[mBEEF] tetragonal RuO₂ (P4₂/mnm), -2.25% biaxial strain in the (001) plane, other dimensions held: theoretical energy band gap = 0.00 eV [lab value: unstrained RuO2 (rutile, P42/mnm): band gap = 0 eV (metallic, no gap)]
[HSE06] hexagonal TeO₃ (P6₃22): theoretical energy band gap = 1.84 eV [lab value: TeO3 (R-3c): band gap = 3.1 eV (reanalysis of a published diffuse reflectance spectrum)]
[WC] Ru2Pt (I4/mmm): theoretical energy band gap = 0.00 eV
[HSE06] Cd3Mg2S4Se (R3m): theoretical energy band gap = 2.08 eV
[r²SCANh] orthorhombic Mg₂ZnO₃ (Pmmm): theoretical energy band gap = 4.07 eV
[r²SCAN] rhombohedral Y₂ZnGeO₆ (R3): theoretical energy band gap = 4.21 eV
[HSE06] cubic TiNiCoAl (F-43m): theoretical energy band gap = 0.00 eV
[r²SCAN0] BaSc2HfO6 (R3): theoretical energy band gap = 7.26 eV
[WC] orthorhombic TaIr (Pnma): theoretical energy band gap = 0.00 eV
[HSE06] monoclinic KNaMg₂Sn₄O₁₀F₂ (C2/m): theoretical energy band gap = 3.70 eV
[GW (G0W0@HSE06)] trigonal MgZn₅O₆ (P3m1): theoretical energy band gap = 3.43 eV
[HSE06] cubic NaAg₃ZrSe₄ (P-43m), -2% biaxial strain in the (111) plane: theoretical energy band gap = 2.15 eV
[HSE12s] trigonal Ca₃Fe₂PbO₉ (P-3m1) (remark: doubtful: it relaxed to a cell whose proportions differ from the given one's by over 8%): theoretical energy band gap = 0.00 eV
[HSE06] monoclinic RbK₂NaBr₄ (P2/m), +1.5% biaxial strain in the (001) plane: theoretical energy band gap = 5.25 eV
[HSE06] rhombohedral SrMgSe₂ (R-3m), +1.5% biaxial strain in the (0001) plane: theoretical energy band gap = 3.00 eV
[HSE06] orthorhombic CaO₂ (Cmcm), on the lattice of SrO2: theoretical energy band gap = 4.18 eV